DFT results

Crystal	Symmetry	Case	Functional	Remark	Result	experiment
Hf2ZrS4Se2	P3m1	Sb substituting for Se (next to 3 Hf), 1 in 8	r2SCAN+D3(BJ)	-	substitution energy 2.8 eV	-
beta-TiCu3(100) surface	-	4.3 Å film	r²SCAN	-	density of states within about 0.2 eV of the Fermi level 0.938 states/eV per atom	-
RuNbO4	P-421m	(001) surface, 11.5 Å film	HSE	doubtful	electron affinity 4.7 eV	-
BaPdTe	P63/mmc	neutral Ba vacancy, 24-atom cell, from the pure elements	GGA-PBEsol	-	formation energy 3.7 eV	-
In4AlP5	I-4m2	-	r²SCAN	-	calculated band gap 1.5 eV	Al0.2In0.8P (P63mc): band gap = 1.8 eV (nanostructure, 300 K, broad cathodoluminescence peak assigned to the shell)
Y2Co3ZnGe4	C222, No. 21	substitutional lutetium on the yttrium site, 1 in 6	AM05	doubtful: it includes the strain energy of another functional's geometry	substitution energy 0.3 eV	-
A15 Mo3Sn	Pm-3n	Al substituting for Mo, 1 in 24	HSE	-	density of states within about 0.4 eV of the Fermi level 0.441 states/eV per atom	-
YPdZnGe2	I-4m2	Li substituting for Pd, 1 in 5	GGA-PBEsol	-	density of states within about 0.4 eV of the Fermi level 0.244 states/eV per atom	-
Zn7S3TeSe3	Cm, No. 8	-	MACE-MPA-0 (machine-learned potential)	-	shear modulus (Hill average) 26.33 GPa; Young's modulus (Hill average) 68.29 GPa; highest zone-centre vibration of the computed cell 296.0 cm⁻¹; energy of mixing from Zn7S3Te4 and Zn7S3Se4 in the Imm2 structure 6.871 meV/atom; Poisson's ratio (Hill average) 0.297; longitudinal speed of sound in a polycrystal 4.378 km/s	-
ordered Cd0.5Zn0.5Se0.75Te0.25	Pm, No. 6	neutral interstitial tellurium, 32-atom cell	CAM-B3LYP	-	calculated widest gap near the Fermi level 3.970 eV; calculated gap between filled and empty levels 3.970 eV	-
Ru2PtNiAl4(110) surface	P4/mmm, No. 123	6.4 Å film	r2SCAN+rVV10	-	density of states within about 0.2 eV of the Fermi level 0.406 states/eV per atom	-
MgCuP(10-10) surface	P-62m, No. 189	16.3 Å film	HSE	doubtful: it includes the strain energy of another functional's geometry	surface energy 1.1 J/m²	-
Zr2CuSi4(001) surface	Cmcm, No. 63	3.7 Å film	DFT-LDA	-	work function 4.6 eV	-
RbLi2YCl6	R-3	(11-20) surface, 6.5 Å film	HSE	-	mean distance to the nearest neighbour 2.515 Å; distance between the film's outermost nuclei 5.417 Å; shortest distance between two atoms 2.260 Å	-
YTe2	P4/nmm, No. 129	-	PET-OMAD-S (machine-learned potential)	-	formation energy -1.2 eV per atom	-
L12 TiRh3	-	substitutional platinum on the titanium site, 1 in 8	BEEF-vdW	-	density of states within about 0.4 eV of the Fermi level 0.969 states/eV per atom	-